Calculated properties

When ZrTaN2 (P-3m1) is calculated with DFT (r2SCAN), the calculated energy gap is 0.0 eV. When rhombohedral In3Al4P3As4 (R3m, No. 160) is calculated with hybrid DFT (HSE06), the calculated energy gap is 1.6 eV. We ran evGW0@PBEsol on Cs2SrZn2SeS3 (Cm) and found that its calculated energy gap is 3.7 eV. In experiments on unstrained PdCoO2 (delafossite, R-3m), the band gap is 0 eV (metallic, no gap). When PdCoO2 delafossite (+1% uniaxial strain along [0001]) is calculated with WC, the calculated energy gap is 0.0 eV. When Ca3Mg2Cu2As4 (P-3m1) (on the lattice of Sr3Mg2Cu2As4) is calculated with DFT (r2SCAN), the calculated energy gap is 0.5 eV. We ran DD-r2SCANH on triclinic CdHg3H4Br4 (P1, No. 1) and found that its calculated energy gap is 3.8 eV. When tetragonal Fe8Co2SnSi (I4/mmm, No. 139) is calculated with HSEsol, the calculated energy gap is 0.0 eV. When W2TiMoTe8 (P-6m2) is calculated with HISS (remark: doubtful), the calculated energy gap is 0.2 eV. We ran rev-vdW-DF2 on orthorhombic YSc6InN8 (Cmmm, No. 65) and found that its calculated energy gap is 0.4 eV. We ran HSEsol on orthorhombic Ga3AlSb4 (Amm2, No. 38) (+2.4% uniaxial strain along [001], other dimensions held) and found that its calculated energy gap is 0.8 eV. When Ra4BiP3H4 (R3m) is calculated with DD-PBE0, the calculated energy gap is 1.5 eV. Measurements on SrS2 (C2/c) find a band gap of 2.47 eV (nanostructure, diffuse reflectance). When monoclinic strontium disulfide (C2/c, No. 15) is calculated with M11-L, the calculated energy gap is 1.6 eV. When rhombohedral MgHg3S2Se2 (R3m, No. 160) (on the lattice of MgCd3S2Se2) is calculated with DFT (r2SCAN), the calculated energy gap is 0.0 eV. When trigonal Pt2Se3Te (P3m1, No. 156) (-2% uniaxial strain along [1-100]) is calculated with HISS, the calculated energy gap is 0.0 eV. We ran r2SCAN+rVV10 on orthorhombic B4P3N (Imm2, No. 44) and found that its calculated energy gap is 0.5 eV. In the lab, unstrained La2O3 (P-3m1) shows a band gap of 5.4 eV (single crystal, optical absorption edge). We ran hybrid DFT (HSE06) on hexagonal La2O3 (P-3m1) (+2.4% biaxial strain in the (10-10) plane, other dimensions held) and found that its calculated energy gap is 5.2 eV. When cubic MgPdCuGe (F-43m, No. 216) is calculated with hybrid DFT (HSE06), the calculated energy gap is 0.0 eV. When YPdCd4 (F-43m) (on the lattice of YPdAu4) is calculated with hybrid DFT (HSE06), the calculated energy gap is 0.0 eV. Measurements on unstrained TaIrGe (cubic half-Heusler (LiAlSi-type), F-43m) find a band gap of 1.64 eV (ceramic, 300 K, UV-vis diffuse reflectance). When half-Heusler TaIrGe (on the lattice of TaIrSi) is calculated with B3PW91, the calculated energy gap is 2.0 eV. When monoclinic Si3C (C2/m, No. 12) (+1.5% biaxial strain in the (001) plane, other dimensions held) is calculated with DFT (r2SCAN), the calculated energy gap is 0.0 eV. Experiment gives unstrained Se (grey (trigonal), P3121) a band gap of 1.8 eV. When trigonal elemental selenium (P3_121, No. 152) (-3% biaxial strain in the (0001) plane) is calculated with r2SCAN+D3(BJ) (remark: doubtful: two programs disagree under rev-vdW-DF2), the calculated energy gap is 0.8 eV. We ran HSE12s on orthorhombic BaCaMg2Au4Sn2 (C222, No. 21) and found that its calculated energy gap is 0.0 eV. We ran hybrid DFT (HSE06) on triclinic NaBaAgSnTeS3 (P1, No. 1) and found that its calculated energy gap is 2.2 eV. When Sc2NiAl8 (P4/mmm) is calculated with PBEsol+DMFT, the calculated energy gap is 0.0 eV. When In5Ga2P5As2 (R3m) is calculated with r2SCAN+D3(BJ)-ATM, the calculated energy gap is 0.6 eV. When tetragonal trilithium niobate (I4/mmm, No. 139) (at 1.5 GPa) is calculated with hybrid DFT (HSE06), the calculated energy gap is 2.6 eV. When antiperovskite Sc3InN is calculated with hybrid DFT (HSE06), the calculated energy gap is 0.0 eV. Experimentally, YCuO2 (phase not stated) has an optical gap of 3.5 eV. We ran vdW-DF-cx on delafossite YCuO2 (R-3m) and found that its calculated energy gap is 2.7 eV. When tetragonal CdFe2SiP (I4mm, No. 107) is calculated with hybrid DFT (HSE06), the calculated energy gap is 0.0 eV. Measurements on unstrained WRu (phase not stated) find a band gap of 0 eV (a metal, no gap). We ran LAK on rhombohedral WRu (R3, No. 146) (on the lattice of WMo) and found that its calculated energy gap is 0.0 eV. We ran hybrid DFT (HSE06) on tetragonal RbCsMgBrCl3 (I4mm, No. 107) and found that its calculated energy gap is 5.8 eV. As measured, unstrained LuVO4 (I41/amd) has a band gap of 3.76 eV (optical absorption). We ran hybrid DFT (HSE06) on zircon-type lutetium vanadate (I4_1/amd, No. 141) (+1.6% biaxial strain in the (001) plane) and found that its calculated energy gap is 4.6 eV.